DFT results

Task: estimate the r2SCANh result for OsRuP4 [P2/m].
Answer: calculated minimum direct energy gap 1.766 eV

Task: estimate the LDA result for MnFeInGa [Pmmm, no. 47] (-1% isotropic strain within the (010) plane).
Answer: density of states N(E) averaged over approximately E_F ± 0.2 eV 0.693 states/eV per atom, ⟨v_F⟩ 3.697 10⁵ m/s, spin polarization near the Fermi level -24.89 % and maximum local spin moment 3.386 μB

Q: What does PET-MAD-S 1.6 (machine-learned potential) give for tungsten dioxide [Fm-3m, no. 225] (-1% isotropic strain within the (001) plane)?
A: The cell volume per atom is 9.5 Å³/atom.
Experimentally, unstrained WO2 (P21/c) has a volume of 11.09 Å³/atom (diffraction).

Task: estimate the LDA result for Cu3AsSe4 [I-42m, no. 121] (uniaxially strained by +1.6% along [001]) (remark: without LO-TO splitting).
Answer: ω_max(Γ) 234 cm⁻¹

Task: estimate the GGA-PBEsol result for strontium carbonate [R3m, no. 160] (uniaxially strained by +0.75% along [0001]) (remark: without LO-TO splitting).
Answer: ω_max(Γ) 1429 cm⁻¹
In experiments on unstrained SrCO3 (Pnma), the highest zone-centre phonon is 1546 cm⁻¹ (298 K, Raman spectroscopy).

Q: What does PBEsol+D3(BJ) give for Al4CN2O [I-42m, no. 121] (remark: doubtful: it includes the strain energy of another functional's geometry)?
A: The formation energy per atom is -1.35 eV atom⁻¹.

Task: estimate the LDA result for Cs2AuCl [P4/mmm, no. 123].
Answer: hole eff. mass (directional harmonic avg.) 0.432 m₀

Task: estimate the HSE06 result for WMoSi2C4 [P3m1].
Answer: K_0 248 GPa

Q: What does PET-MAD-S 1.6 (machine-learned potential) give for AgBSe2 [Cc, no. 9]?
A: The lowest optical phonon frequency at Γ (imaginary shown as negative) is 28.79 cm⁻¹.

Q: What does SevenNet-l3i5 (machine-learned potential) give for ordered Mg0.5Hg0.5S [Pmn2_1, no. 31]?
A: The formation energy per atom is -0.71 eV atom⁻¹.

Task: estimate the MACE-MPA-0 (machine-learned potential) result for Al3P2As [I-4m2, no. 119].
Answer: K_0 93 GPa

Task: estimate the HISS result for TaPt [Pmma, no. 51] (remark: without LO-TO splitting).
Answer: ω_max(Γ) 184 cm⁻¹